Calculated properties

LDA predicts that Bi3SbS4Br4 in P1 (biaxial ε∥ = +2.4%, (100) plane) has a calculated minimum direct energy gap of 1.557 eV.

PBEsol gives PbGa2S2Se2 in Cccm a volume per atom of 24 Å³/atom.

r²SCAN predicts that Ge3Si in P-4m2 (-1.5% uniaxial strain parallel to [001]) has a volume per atom of 22 Å³/atom.

r2SCAN+D3(BJ) gives HgO in P3221 a volume per atom of 16 Å³/atom. Experiment gives HgO (Imm2) a volume of 16.13 Å³/atom (diffraction).